First-principles data

With DFT-PBE, we obtain for Cu2NF in P-4m2 (-1.5% biaxial strain in the (001) plane) a strain normal to the (001) plane of 1.094 %.

With DFT (LDA), we obtain for Ga2PAs in Cmm2 (-3% uniaxial strain along [100]) a hole mass (harmonic mean over directions) of 0.141 m_e.

Calculations on MgZnGe2O6 in R3 with DFT (LDA) yield an electron effective mass of 0.29 m_e.

Calculations on graphite (C) in P63/mmc with r2SCAN+rVV10 (remark: without LO-TO splitting) yield a highest zone-center phonon of 1573 cm-1. In the lab, it shows a highest zone-centre phonon of 1587 cm⁻¹ (graphite, single crystal, E1u mode, infrared-active).

Calculations on Ru2PtAg in P3m1 ((0001) plane strained biaxially by +1.5%) with PET-MAD-S 1.6 (machine-learned potential) yield an energy relative to the unstrained cell of 9.889 meV/atom and a mean in-plane stress, positive in tension of 6.931 GPa.

Calculations on GaP in F-43m (at the lattice parameters of GaAs) with DFT (LDA) yield a bulk modulus of 50 GPa. Experiment gives unstrained GaP (F-43m) a bulk modulus of 89.8 GPa (adiabatic, ultrasonic).

With DFT-PBE, we obtain for Y4FeGa12 in Im-3m a largest spin moment on one atom of 1.570 μB.

Calculations on TiSSe in R3m with DFT (LDA) yield a volume of 18.8 Å³/atom.

Calculations on Sn3As2 in Pn-3m (at 0.5 GPa) with DFT-PBE (remark: doubtful: the k-mesh, or the interpolation on it, may be too coarse) yield a density of states within about 0.2 eV of the Fermi level of 0.284 states/eV per atom.

With DFT (LDA), we obtain for bcc Li a volume of 19.2 Å³/atom. When it is measured, the volume is 21.61 Å³/atom (293 K, diffraction).

Calculations on SrBaTi2O6 in P4/mmm (on the lattice of SrBaHf2O6) with DFT-PBE (remark: doubtful) yield an electron effective mass of 0.66 m_e.

Calculations on SnSiO4 in P-421m with r2SCANh yield a theoretical band gap of 3.38 eV.

Calculations on HfGeSi4N8 in Pm with HSE06@PBE yield a theoretical smallest direct gap of 4.202 eV.

With DFT-PBE, we obtain for alpha-cristobalite GaPO4 a formation energy of -2.10 eV/atom. In experiments on GaPO4 (trigonal, P3121), the formation enthalpy is -1413 kJ/mol.

With r2SCAN+rVV10, we obtain for ordered Cd0.5Zn0.5Se in P-3m1 a volume of 25.4 Å³/atom.

Calculations on ordered HfS1.5Se0.5 in P3m1 ((0001) plane strained biaxially by +3%) with DFT-PBE yield an electron effective mass of 0.69 m_e.

With DFT-PBE, we obtain for HfZrCoP in P2_1/m a density of 9.085 g/cm³, a mean distance to the nearest neighbour of 2.480 Å, a lattice constant a of 5.231 Å, a lattice constant b of 3.618 Å, a lattice constant c of 7.385 Å and a β of the conventional cell of 109.8 °.

With DFT-PBEsol, we obtain for InGaNAs in R3m a volume of 18.8 Å³/atom.

With PBE+D3(BJ), we obtain for Mo2S3Se in P2/m a density of 5.687 g/cm³, a mean distance to the nearest neighbour of 2.418 Å, a lattice constant a of 5.501 Å, a lattice constant b of 3.179 Å, a lattice constant c of 12.26 Å and a β of the conventional cell of 90.49 °.

With MACE-MPA-0+D3(BJ) (machine-learned potential), we obtain for PbBi2TiO6 in R3 (+2% biaxial strain in the (0001) plane) an energy relative to the unstrained cell of 7.408 meV/atom and a mean in-plane stress, positive in tension of 4.033 GPa.

With DFT (LDA), we obtain for YSc2N3 in C2/m (-1.5% uniaxial strain along [010]) a density of states within about 0.4 eV of the Fermi level of 0.047 states/eV per atom, an energy relative to the unstrained cell of 3.216 meV/atom and a uniaxial stress, positive in tension of -5.618 GPa.

With DFT-PBEsol, we obtain for ordered Ga0.25Al0.75As in Amm2 ((100) plane strained biaxially by +2.4%) (remark: without LO-TO splitting) a highest zone-center phonon of 365 cm-1.

With MACE-MPA-0 (machine-learned potential), we obtain for GeSc2TiO6 in R3 (remark: without LO-TO splitting) a highest zone-center phonon of 629 cm-1.

With MACE-MPA-0 (machine-learned potential), we obtain for Fe4RhCo3 in P4/mmm a lowest optical phonon at the zone centre (negative if imaginary) of 142.8 cm⁻¹.